Computed values

r2SCAN+rVV10 gives Al4 Cu1 Mo1 (#166) a mean density of states in a window of roughly ±0.2 eV centred on E_F of 0.452 states/eV per atom.
r2SCAN predicts that Al1 Cd1 Li1 Te3 (#8) (remark: without LO-TO splitting) has a highest phonon wavenumber at q = 0 (without LO–TO splitting) of 340 cm-1.
HSEsol gives ThCr2Si2-type GdIr2Si2 (-1% (001) biaxial strain) a calculated bandgap energy of 0.00 eV.
vdW-DF2 gives Lu4 S5 Te1 (#6) an average volume per atom of 27.3 Å^3/atom.
N12 predicts that Ag4O3 (I41/amd) has an average volume per atom of 16.1 Å^3/atom.
PET-OMAD-S (machine-learned potential) predicts that ZnTlAlS4 (I-4) has a VRH shear modulus G of 21.87 GPa, an E_VRH of 55.27 GPa, a C11 of 57.60 GPa, a C12 of 37.45 GPa, a C13 of 26.01 GPa and a C33 of 57.44 GPa.
r2SCAN predicts that CaTlSeCl (R3m) (remark: doubtful: it includes the strain energy of another functional's geometry) has a formation energy per atom of -1.77 eV atom⁻¹.
HSE06 predicts that As3 Ga4 P1 (#121) has a calculated minimum direct band gap of 1.706 eV. Experiment gives As3 Ga4 P1 (alloy, F-43m) a band gap of 1.72 eV (film, photoluminescence).
PBEsol gives Al2 La1 Pt2 (#139) a mean density of states in a window of roughly ±0.2 eV centred on E_F of 0.645 states/eV per atom, a VRH shear modulus G of 23.76 GPa, an E_VRH of 67.08 GPa, a C11 of 153.1 GPa, a C12 of 106.8 GPa and a C13 of 113.5 GPa.
r2SCAN gives YScAu2Ge2 (P3m1) (+1.6% biaxial strain in the (0001) plane, other dimensions held) a mean nearest-neighbour (NN) spacing of 2.744 Å, a minimum first-shell coordination distance d_min of Sc of 2.889 Å and a longest center-to-vertex distance in the Sc coordination polyhedron of 3.586 Å.
HSE06 gives Ca1 I1 O6 Rh1 (#149) (constrained to the BaRhO6I lattice) a calculated bandgap energy of 2.80 eV.
PBEsol predicts that Rb4TlBr5 (I4) has a formation energy per atom of -1.67 eV atom⁻¹.